Simulation summary

We ran GGA-PBEsol on Ga1 In1 S1 Se1 in Pm, No. 6 (1 + 1 superlattice) and found that its formation energy is -0.51 eV per atom.
When a two-dimensional (2D) nanosheet of B1 N1 (two layers, turned 180°, N over a hollow) is calculated with rev-vdW-DF2, the lattice constant a is 2.510 Å, the mean distance to the nearest neighbour is 1.449 Å, the height between the outermost atoms is 3.320 Å and the spacing of the two layers' centres is 3.320 Å.
When As3 Ga1 In2 in I-4m2, No. 119 is calculated with LDA, the formation energy is -0.24 eV per atom.
When Ga4AsPSb2 in P-4m2 (1 + 1 superlattice) is calculated with PET-OMat-S+D3(BJ) (machine-learned potential), the bulk modulus is 60 GPa.
We ran GGA-PBEsol on rhombohedral AlLaO3 in R-3c, No. 167 and found that its volume is 10.8 Å³ per atom. As measured, AlLaO3 (R-3c) has a volume of 10.85 Å³/atom (diffraction).
When Au1 B2 C2 Li1 in P-3m1, No. 164 is calculated with rVV10, the formation energy is -0.04 eV per atom.
When N2 Nb1 Ta1 in Pmm2, No. 25 is calculated with r²SCAN, the theoretical band gap is 0.00 eV.
When stannite Cu2MnSnSe4 in I-42m is calculated with PET-OMat-S (machine-learned potential), the volume is 24.2 Å³ per atom.
When Cu1 In1 Ni1 in P3m1, No. 156 is calculated with PET-OMat-S (machine-learned potential), the shear modulus (Hill average) is 16.28 GPa, the Young's modulus (Hill average) is 46.20 GPa, the elastic constant C11 is 100.8 GPa, the elastic constant C12 is 78.80 GPa, the elastic constant C13 is 93.48 GPa and the elastic constant C33 is 164.9 GPa.
We ran GGA-PBE on Au1 Mg1 Ni1 Zn1 in P4/mmm, No. 123 (1 + 1 superlattice) and found that its formation energy is -0.29 eV per atom.
We ran WC on C1 Hf1 N1 Ti1 in Pm, No. 6 (2 + 2 superlattice) and found that its formation energy is -1.58 eV per atom.
We ran GGA-PBEsol on tetragonal BaTiO3 in P4mm, No. 99 and found that its mean electron effective mass is 0.63 electron masses. As measured, BaTiO3 (P4mm) has an electron mass of 6.5 m_e.
We ran GGA-PBE on Ag2 Au2 Pt1 in P2/m, No. 10 (1 + 1 superlattice) and found that its volume is 17.2 Å³ per atom.
When Hg1 Te2 Zn1 in P3m1, No. 156 is calculated with GGA-PBEsol, the volume is 31.3 Å³ per atom.
When S1 Se1 Sr1 in Cmme, No. 67 (2 + 2 superlattice) is calculated with r²SCAN, the formation energy is -1.49 eV per atom.
We ran r²SCAN on a sheet of NbS2 (two layers, turned 180°, S over S) and found that its work function is 6.22 eV.
We ran MACE-MPA-0 (machine-learned potential) on Hg4 S1 Se2 Te1 in P3m1, No. 156 (1 + 1 superlattice) and found that its bulk modulus is 39 GPa.
We ran GGA-PBEsol on Ag1 Al1 Cu1 Pt1 in P4/mmm, No. 123 (1 + 1 superlattice) (remark: doubtful: it includes the strain energy of another functional's geometry) and found that its formation energy is -0.38 eV per atom.
When Bi1 Na2 S3 Sb1 Te1 in Cm, No. 8 (3 + 3 superlattice) is calculated with PET-OMat-S (machine-learned potential), the formation energy is -0.63 eV per atom.
When FeCoNi in I4mm is calculated with GGA-PBEsol, the lattice constant a is 2.455 Å, the lattice constant c is 10.63 Å, the density is 8.999 g/cm³, the mean distance to the nearest neighbour is 2.450 Å and the mean distance from Fe to its 12 nearest neighbours is 2.482 Å.
When AlVO4 in P63mc is calculated with GGA-PBE, the theoretical band gap is 3.28 eV.
We ran LDA on FeNiB2 in Amm2 and found that its net magnetic moment is 0.11 μB per atom.
When O6 Sr2 Ti1 Zr1 in P4/mmm, No. 123 (2 + 2 superlattice) is calculated with GGA-PBEsol, the density is 5.240 g/cm³, the mean distance to the nearest neighbour is 2.144 Å, the lattice constant a is 4.032 Å, the lattice constant c is 16.00 Å, the mean distance from Ti to its 6 nearest neighbours is 1.980 Å and the mean distance from Zr to its 6 nearest neighbours is 2.041 Å.
We ran HSEsol on a two-dimensional (2D) nanosheet of In1 Se1 and found that its ionization potential is 6.58 eV.
We ran vdW-DF-cx on B1 HfN and found that its theoretical band gap is 0.00 eV. Experimentally, it has a band gap of 0 eV (a metal, no gap).
When a two-dimensional (2D) nanosheet of Ga1 In1 Te2 is calculated with r²SCAN+D3(BJ), the formation energy is -0.35 eV per atom.
When Al1 As1 Ga1 P1 in P-4m2, No. 115 (2 + 2 superlattice) is calculated with GGA-PBEsol (remark: doubtful), the mean electron effective mass is 0.17 electron masses.
We ran GGA-PBEsol on AgCuPdSn in Pm and found that its theoretical band gap is 0.00 eV.
We ran GGA-PBEsol on rock-salt CsCl in Fm-3m and found that its formation energy is -2.01 eV per atom. Measurements on CsCl (Pm-3m) find a formation enthalpy of -443.04 kJ/mol (298 K).
When a two-dimensional (2D) nanosheet of Mo1 Te2 (two layers, turned 180°, Te over Mo) is calculated with rev-vdW-DF2 (remark: doubtful: two programs disagree under rev-vdW-DF2), the binding energy of the two layers is 0.336 J/m².
When cubic Ag2O in Pn-3m, No. 224 is calculated with GGA-PBEsol, the theoretical band gap is 0.00 eV. Experiment gives Ag2O (Pn-3m) a band gap of 1.46 eV.
When Al2 Ga2 S3 Se3 in P1, No. 1 (2 + 2 superlattice) is calculated with GGA-PBE (remark: doubtful), the hole mass (harmonic mean over directions) is 0.862 m_e.